Calculated properties

matlockite-type BaBrF in P4/nmm
functional: HSE06
calculated electronic band gap: 6.07 eV
experiment: optical gap = 7.6 eV (excitation spectrum threshold)

MgZrNi4 in F-43m
functional: a calculation of the electrons' pair interaction (RPA screening on LDA's bands)
dimensionless screened Coulomb repulsion μ: 0.20